First-principles data

compound	space group	case	theory	remark	result	observed
KSbS<sub>2</sub>	#15	+0.75% uniaxial strain along [010]	r2SCAN meta-GGA	-	volume per atom 30.0 Å3/atom	-
TeAt	P-1	-	DFT-LDA	doubtful: this method may have relaxed the cell to another structure than the given one	lowest zone-center optical phonon frequency (negative if imaginary) 14.56 cm⁻¹	-
LuOs<sub>2</sub>Al<sub>2</sub>B	#123	-	TM	-	volume per atom 15.4 Å3/atom	-
BaAg<sub>2</sub>Br<sub>8</sub>	#97	+1% uniaxial strain along [110]	r2SCAN meta-GGA	doubtful: it relaxed to a cell whose proportions differ from the given one's by over 8%	lowest zone-center optical phonon frequency (negative if imaginary) 31.32 cm⁻¹	-
LiRuO<sub>3</sub>	#11	-	r2SCAN meta-GGA	-	volume per atom 11.5 Å3/atom	-
Y<sub>2</sub>PdGe	#38	-	r2SCAN meta-GGA	-	cell length a 4.290 Å; cell parameter along the b axis 3.924 Å; c-axis lattice parameter 10.86 Å; volumetric mass density 6.481 g/cm^3; mean nearest-neighbour distance 2.874 Å	-
SrMn<sub>2</sub>Sb<sub>2</sub>	#164	-1% biaxial strain in the (0001) plane	HSE06 hybrid DFT	not the ground state; doubtful: it relaxed to a cell whose proportions differ from the given one's by over 8%	volume per atom 29.2 Å3/atom	-
ordered AlP<sub>0.2</sub>As<sub>0.4</sub>Sb<sub>0.4</sub>	#44	-	HSE06 hybrid DFT	-	volume per atom 24.8 Å3/atom	-
La<sub>4</sub>PtIn<sub>3</sub>	#25	-	HSE06 hybrid DFT	-	volume per atom 30.9 Å3/atom	-
ordered Sr<sub>0.5</sub>Ca<sub>0.5</sub>Ag	#38	-	DFT (PBEsol)	-	volume per atom 28.0 Å3/atom	-
ordered Hg<sub>0.6</sub>Zn<sub>0.4</sub>S	#160	-	Stillinger-Weber (force field)	-	arithmetic mean of the Voigt and Reuss shear moduli 27.60 GPa; VRH-averaged elastic modulus E 74.53 GPa; C11 126.1 GPa; C12 63.61 GPa; C13 60.48 GPa; C33 125.7 GPa	-
Ga<sub>2</sub>B<sub>4</sub>N<sub>3</sub>P<sub>3</sub>	#21	-	DFT-LDA	doubtful: the gap is so narrow that the bands may be crossed or inverted	calculated bandgap energy 0.13 eV	-
Zn<sub>3</sub>Pt<sub>6</sub>CoNi<sub>2</sub>	#12	-	AM05	doubtful	total magnetic moment per atom 0.30 Bohr magnetons per atom	-
ordered BaCaSi<sub>0.5</sub>Ge<sub>0.5</sub>Te<sub>4</sub>	#6	-	HSE06 hybrid DFT	-	lowest zone-center optical phonon frequency (negative if imaginary) -48.89 cm⁻¹	-
ordered Cs<sub>0.5</sub>Rb<sub>0.5</sub>In<sub>0.5</sub>Ga<sub>0.5</sub>O<sub>2</sub>	#82	-	MGGAC	-	reciprocal of the direction-averaged inverse hole effective mass 2.399 m0	-
In2SSe2	Imm2	-	DD-PBE0	-	calculated minimum direct band gap 1.847 eV	-
aluminum monotelluride	#225	+0.75% uniaxial strain along [001]	DFT (PBEsol)	-	calculated bandgap energy 0.00 eV	-
Cu<sub>2</sub>HgSiSSe<sub>3</sub>	#8	-	HSE06 hybrid DFT	-	reciprocal of the direction-averaged inverse hole effective mass 0.331 m0	-
kesterite CZTSe	#82	at 4.5 GPa	r2SCAN meta-GGA	-	calculated minimum direct band gap 0.231 eV	Cu2ZnSnSe4 (I-4) at ambient pressure: band gap 1.0 eV
Pb<sub>3</sub>W<sub>2</sub>N<sub>6</sub>	#139	on the lattice of Ca3W2N6	r2SCAN meta-GGA	-	DOS near E<sub>F</sub> (about ±0.4 eV) 0.112 states/eV per atom	-
B20 rhodium silicide	#198	-	PET-OMAD-S (machine-learned potential)	-	volume per atom 12.7 Å3/atom	RhSi (P21/c): volume 13.04 Å³/atom (diffraction)
Sc<sub>2</sub>O<sub>2</sub>Se	#164	-	r2SCAN meta-GGA	-	volume per atom 14.4 Å3/atom	-
PdAg<sub>5</sub>	#65	-	DFT (PBEsol)	-	lowest zone-center optical phonon frequency (negative if imaginary) 104.5 cm⁻¹	-
Au<sub>2</sub>HfCl<sub>2</sub>Br<sub>4</sub>	#12	-	r2SCAN meta-GGA	without LO-TO splitting	highest Γ-point phonon frequency 320 cm⁻¹	-